First-principles data

## hcp Mg
PET-OMAD-S (machine-learned potential) results
remark: without LO-TO splitting
highest optical phonon frequency at Γ: 250 1/cm
experimental value: highest zone-centre phonon = 7.23 THz, or 241 cm⁻¹ (hcp, 290 K, Γ3+ mode, from force-constant fit to measured phonon data)

## barium strontium iron hydride BaSrFeH₆ in F4̄3m
GGA-PBEsol results
remark: without LO-TO splitting
highest optical phonon frequency at Γ: 1640 1/cm

## inverse perovskite La₃InN, -2% (001) biaxial strain
MACE-MPA-0 (machine-learned potential) results
remark: without LO-TO splitting
highest optical phonon frequency at Γ: 206 1/cm

## ordered W₀.₅Mo₀.₅Se₂ in P6̄m2
CHGNet 0.3.0+D3(BJ) (machine-learned potential) results
remark: without LO-TO splitting
highest optical phonon frequency at Γ: 318 1/cm

## sphalerite (ZnS), +2.4% (001) biaxial strain
GGA-PBE results
remark: without LO-TO splitting
highest optical phonon frequency at Γ: 252 1/cm
experimental value: unstrained ZnS (F-43m): highest zone-centre phonon = 277 cm⁻¹ (Raman scattering at room temperature)

## ruthenium nickel silicide RuNiSi₄ in R3̄m
PET-OMat-S (machine-learned potential) results
remark: without LO-TO splitting
highest optical phonon frequency at Γ: 344 1/cm

## wurtzite CdS
GGA-PBE results
remark: without LO-TO splitting
highest optical phonon frequency at Γ: 281 1/cm
experimental value: CdS (F-43m): highest zone-centre phonon = 246 cm⁻¹ (film, 4.1 nm, 100 K, in situ resonant Raman)

## D022 NbAl3 in I4/mmm
GGA-PBE results
remark: without LO-TO splitting
highest optical phonon frequency at Γ: 352 1/cm

## AuAgGa2 in Fm-3m
MACE-MPA-0 (machine-learned potential) results
remark: without LO-TO splitting
highest optical phonon frequency at Γ: 113 1/cm

## IrO2 in P42/mnm
r2SCAN meta-GGA results
remark: without LO-TO splitting
highest optical phonon frequency at Γ: 753 1/cm
experimental value: highest zone-centre phonon = 752 cm⁻¹ (rutile, Raman scattering)

## Ga2CO in P-6m2
SevenNet-l3i5 (machine-learned potential) results
remark: without LO-TO splitting
highest optical phonon frequency at Γ: 512 1/cm

## lead titanium oxide PbTiO₃ in Amm2
GGA-PBE results
remark: without LO-TO splitting
highest optical phonon frequency at Γ: 592 1/cm
experimental value: PbTiO3 (tetragonal perovskite, P4mm): highest zone-centre phonon = 626.8 cm⁻¹ (ceramic, 300 K, unpolarised Raman)

## GeSSe in P3m1
DFT-LDA results
remark: without LO-TO splitting
highest optical phonon frequency at Γ: 379 1/cm

## yttrium ruthenium aluminum silicide YRu₃AlSi in P6₃/mmc
MACE-MPA-0 (machine-learned potential) results
remark: without LO-TO splitting
highest optical phonon frequency at Γ: 366 1/cm

## tetragonal InTe in I4/mcm, -2.25% uniaxial strain along [110]
vdW-DF-C09 results
remark: without LO-TO splitting
highest optical phonon frequency at Γ: 185 1/cm

## strontium hafnium tin oxide Sr₂HfSnO₆ in Fm3̄m, pressurized to 4 GPa
MACE-MPA-0 (machine-learned potential) results
remark: without LO-TO splitting
highest optical phonon frequency at Γ: 826 1/cm

## cadmium selenide CdSe, two-dimensional crystal
PET-OMat-S (machine-learned potential) results
remark: without LO-TO splitting
highest optical phonon frequency at Γ: 157 1/cm

## silver manganese silicide AgMnSi in F4̄3m
SevenNet-l3i5 (machine-learned potential) results
remark: without LO-TO splitting
highest optical phonon frequency at Γ: 185 1/cm

## YAl₂ intermetallic in Fd3̄m
GGA-PBE results
remark: without LO-TO splitting
highest optical phonon frequency at Γ: 382 1/cm

## GaAl₂ intermetallic in I4/mmm, pressurized to 7.5 GPa
GGA-PBEsol results
remark: without LO-TO splitting
highest optical phonon frequency at Γ: 325 1/cm

## MoSeS in P6̄m2
PET-MAD-S 1.6+D3(BJ) (machine-learned potential) results
remark: without LO-TO splitting
highest optical phonon frequency at Γ: 433 1/cm
experimental value: MoSeS (Janus 2H-type monolayer, P3m1): highest zone-centre phonon = 441 cm⁻¹ (monolayer, 298 K, Raman)

## Li₂PdAu intermetallic in Fm3̄m
PET-MAD-S 1.6 (machine-learned potential) results
remark: without LO-TO splitting
highest optical phonon frequency at Γ: 421 1/cm

## SrTiO₂Se in Pmm2, pressurized to 7.5 GPa
PET-OMat-S (machine-learned potential) results
remark: without LO-TO splitting
highest optical phonon frequency at Γ: 733 1/cm

## beta-Si3N4 in P63/m, -3% uniaxial strain along [1-100]
GFN1-xTB (tight binding) results
remark: without LO-TO splitting
highest optical phonon frequency at Γ: 868 1/cm
experimental value: unstrained Si3N4 (P63/m): highest zone-centre phonon = 1047 cm⁻¹ (Raman)